Simulation summary

We ran BEEF-vdW on Mg3As2 in #115 and found that its V/N is 24.7 Å³ per atom. When Mg3As2 (Pn-3m) is measured, the volume is 22.70 Å³/atom (diffraction).
We ran PBE on MnOF in #92 and found that its crystallographic density D_x is 4.60 g cm⁻³, its formation energy with respect to competing phases is 24 meV per atom and its atomisation energy per atom is 4.71 eV per atom.